Computed values

When AlFeLa2O6 [Fm-3m] (under 3 GPa) is calculated with PBE+U, the largest single-site spin moment (m_max) is 4.302 Bohr magnetons.
We ran DFT (PBE) on CrHf5Sb9 [P4/n] and found that its largest single-site spin moment (m_max) is 3.180 Bohr magnetons.
We ran PBE+U on FeScCa3O6 [R-3c] and found that its largest single-site spin moment (m_max) is 4.220 Bohr magnetons.
We ran PBE+U on Na2FeInF7 [Imma] and found that its largest single-site spin moment (m_max) is 3.770 Bohr magnetons.
When PdCo4Fe5 [P4/mmm] (biaxially strained by -2% in the (001) plane) is calculated with DFT (PBE), the largest single-site spin moment (m_max) is 2.860 Bohr magnetons, the total energy per atom referenced to zero strain is 4.925 meV per atom and the mean in-plane stress σ∥ (positive = tensile) is -3.438 GPa.
We ran hybrid DFT (HSE06) on BiFe2LaO6 [R32] and found that its largest single-site spin moment (m_max) is 4.245 Bohr magnetons.
We ran SCAN on Co2FeAl [Cmmm] and found that its largest single-site spin moment (m_max) is 2.887 Bohr magnetons. When CoFe0.5Al0.5 (Pm-3m) is measured, the ordered moment is 2.68 μB (film, 10 nm, for Fe, 300 K, XMCD sum rules).
We ran PBE+U on Ca2FeP2O8 [C2/m] and found that its largest single-site spin moment (m_max) is 3.750 Bohr magnetons.
We ran PBE+U on CrNa2GeO5 [P21212] and found that its largest single-site spin moment (m_max) is 2.110 Bohr magnetons.
We ran PBE+U on Al2Fe15Eu2C3 [R-3m] and found that its largest single-site spin moment (m_max) is 6.680 Bohr magnetons.
We ran DFT (PBE) on Pt18Ir3V7 [P-3m1] and found that its largest single-site spin moment (m_max) is 1.450 Bohr magnetons.
When Fe2Cd2OF6 [Fd-3m] is calculated with DFT (r2SCAN), the largest single-site spin moment (m_max) is 3.730 Bohr magnetons.